At the r2SCAN meta-GGA level, MgSiAs2 (space group Pmc2_1, #26) shows a calculated E_gap of 0.61 eV. Experiment gives MgSiAs2 (I-42d) a band gap of 1.83 eV.

According to r2SCAN+U+rVV10, NaMnO2 (space group C2/m, #12) has a crystallographic density Dx of 4.22 g/cm3 and an energy relative to competing phases of 43 meV/atom. In the lab, NaMnO2 (β, Pmmn) shows a density of 4.2 g/cm³.

According to PET-MAD, by classical dynamics at 300 K, rock-salt LaTe (temperature: 1600) has a linear expansion coefficient α at 300 K from uMLIP molecular dynamics of 15.6 10⁻⁶/K.

According to r2SCAN meta-GGA, Hf2Zr2Al2Si (space group Cmmm, #65) has a mean atomic volume of 18.7 Å³/atom.

At the HSE06 hybrid DFT level, GeC3F (space group P-3m1) shows a calculated E_gap of 0.00 eV.

According to DFT (PBE), Sr2MnTiO6 (space group Fm-3m, #225) has a formation energy of -2.72 eV atom⁻¹.

At the DFT (PBE) level, NbMnP (space group Pnma, #62) (NM calculation) shows a G of 115 GPa and a Young's modulus (Y) of 299 GPa.

According to r2SCANh, LiCuS (space group Pnma, #62) has a formation energy of -0.90 eV atom⁻¹.

According to G₀W₀@r2SCAN, Li3TaS4 (space group Pmn2_1, #31) has an offset of the lowest direct bandgap above the fundamental bandgap in one-shot GW before excitonic corrections of 0.07 eV.

At the r2SCAN meta-GGA level, Mo2CrB6 (space group P6/mmm, #191) shows a magnetic moment per atom of 0.00 μ_B/atom.

At the r2SCAN meta-GGA level, Sr2TcO4 (space group I4/mmm, #139) shows a maximum magnetic moment on an individual atom of 1.47 Bohr magnetons, a magnetization of 0.00 T and a min(E_non-FM) − EFM of -320 meV per magnetic atom.

At the DFT (PBE) level, NbBi (space group P4/nmm, #129) shows a calculated E_gap of 0.00 eV.

According to r2SCAN+U, Li3Cr2O5 (space group P1) has a maximum magnetic moment on an individual atom of 2.36 Bohr magnetons and a magnetization of 0.00 T.

At the r2SCAN meta-GGA level, β1-K2UF6 shows a maximum magnetic moment on an individual atom of 1.70 Bohr magnetons, a magnetization of 0.00 T and a min(E_non-FM) − EFM of -4 meV per magnetic atom.

According to r2SCAN meta-GGA, NaReO3 (space group P-1, #2) has a bulk elastic modulus of 80 GPa.

According to r2SCAN meta-GGA, MnRuIrGa (space group F-43m, #216) has a magnetic moment per atom of 0.00 μ_B/atom.

According to r2SCAN meta-GGA, Sc2Ni2GeTe (space group R3m, #160) has a formation energy of -0.91 eV atom⁻¹.

According to r2SCAN+U, CoOF (space group Pmn2_1, #31) has a formation energy of -1.60 eV atom⁻¹.

At the DFT (PBE) level, LiYbSn (space group F-43m, #216) shows a formation energy of -0.33 eV atom⁻¹.

According to r2SCAN meta-GGA, LiHgIr2Te4 (space group P-3m1, #164) has a crystallographic density Dx of 9.18 g/cm3, an energy relative to competing phases of 55 meV/atom, an E_coh of 3.57 eV atom⁻¹ and a D(EF) of 0.19 per eV per atom.

According to r2SCAN+U, Zn2MnWO6 (space group R3, #146) has a crystallographic density Dx of 7.06 g/cm3 and an energy relative to competing phases of 91 meV/atom.

At the DFT (PBE) level, Heusler ScPd2Al shows a G of 39.3 GPa and a Young's modulus (Y) of 107 GPa.

At the r2SCAN+rVV10 level, Cs2Si2S5 (space group I-42m, #121) shows a formation energy of -1.18 eV atom⁻¹.

According to DFT (PBE), Rb2LiAlSb2 (space group Ibam) has a formation energy of -0.51 eV atom⁻¹.

According to r2SCAN meta-GGA, Be2AlB (space group Cmcm) has a crystallographic density Dx of 2.55 g/cm3, an energy relative to competing phases of 127 meV/atom, an E_coh of 4.28 eV atom⁻¹ and a D(EF) of 0.16 per eV per atom.

At the r2SCAN+rVV10 level, MgBe2As2 (space group P-3m1) shows a crystallographic density Dx of 4.05 g/cm3, an energy relative to competing phases of -73 meV/atom and an E_coh of 3.59 eV atom⁻¹.

At the HSE06 hybrid DFT level, K2UO4 (space group I4/mmm, #139) shows a bulk modulus calculated with the HSE06 hybrid functional of 63 GPa, a G_HSE06 of 31 GPa and a HSE06 Young's modulus of 80 GPa.

According to r2SCAN+D4, BiAu3S3 (space group R3c, #161) has a magnetic moment per atom of 0.00 μ_B/atom.

At the G₀W₀@r2SCAN level, K2Sc2GeSe5 (space group R3m, #160) (start: r²SCAN) shows a min. Eg^dir (G0W0, r2SCAN start) of 2.97 eV and a r2SCAN-based G0W0 direct–fundamental gap difference of 0.70 eV.

According to HSE06 hybrid DFT, MgSnN2 (space group I-42d, #122) has a calculated lowest direct bandgap of 2.18 eV. As measured, MgSnN2 (alloy, Fm-3m) has a band gap of 2.3 eV.

At the PBEsol+DMFT at 600 K, paramagnetic level, Ba2NiOsO6 (space group Fm-3m) (double counting: following, kelvin: 600) shows a largest screened local moment along one axis from paramagnetic DMFT of 1.9 Bohr magnetons and a max. local √⟨m_z²⟩ (DMFT) of 1.91 Bohr magnetons.

At the r2SCAN+U level, NaVO2 (space group Pnma, #62) shows a magnetic moment per atom of 0.00 μ_B/atom.